{"compound": "In2SiO5", "space_group": "Pnnm, orthorhombic", "method": "DFT-HSE06", "calculated lowest direct bandgap [eV]": 3.97, "calculated band gap in the presence of spin-orbit coupling [eV]": 3.84}
{"compound": "sodium gadolinium sulfide NaGdS2", "space_group": "R-3m, rhombohedral", "method": "DFT-HSE06", "calculated lowest direct bandgap [eV]": 3.22, "experiment": "NaGdS2 (R-3m): band gap 3.76 eV (doped, band edge in photoluminescence excitation)"}
{"compound": "barium copper aluminum fluoride Ba2CuAlF9", "space_group": "P21, monoclinic", "method": "DFT-HSE06", "calculated lowest direct bandgap [eV]": 4.38}
{"compound": "K2Ba(CO3)2", "space_group": "R-3m, rhombohedral", "method": "DFT-HSE06", "calculated lowest direct bandgap [eV]": 5.04, "calculated band gap in the presence of spin-orbit coupling [eV]": 5.04}
{"compound": "lithium lanthanum bismuth selenide Li2LaBiSe4", "space_group": "P2/m, monoclinic", "method": "DFT-HSE06", "calculated lowest direct bandgap [eV]": 2.57, "calculated band gap in the presence of spin-orbit coupling [eV]": 1.50, "calculated minimum vertical band gap in the presence of SOC [eV]": 1.99}
{"compound": "potassium terbium yttrium sulfide K3TbY2S6", "space_group": "C2/m, monoclinic", "method": "DFT-HSE06", "remark": "4f levels left out", "calculated lowest direct bandgap [eV]": 3.67}
{"compound": "PuMnBe2H8", "space_group": "P-31m", "method": "DFT-HSE06", "calculated lowest direct bandgap [eV]": 2.65}
{"compound": "MgSnO3", "space_group": "I4/mcm", "method": "DFT-HSE06", "calculated lowest direct bandgap [eV]": 3.57, "calculated band gap in the presence of spin-orbit coupling [eV]": 3.29, "calculated minimum vertical band gap in the presence of SOC [eV]": 3.57, "experiment": "MgSnO3 (phase not stated): optical gap 3.38 eV (film, direct allowed, spray-deposited from 1:1 Mg:Sn solution, annealed at 500 C, Tauc plot)"}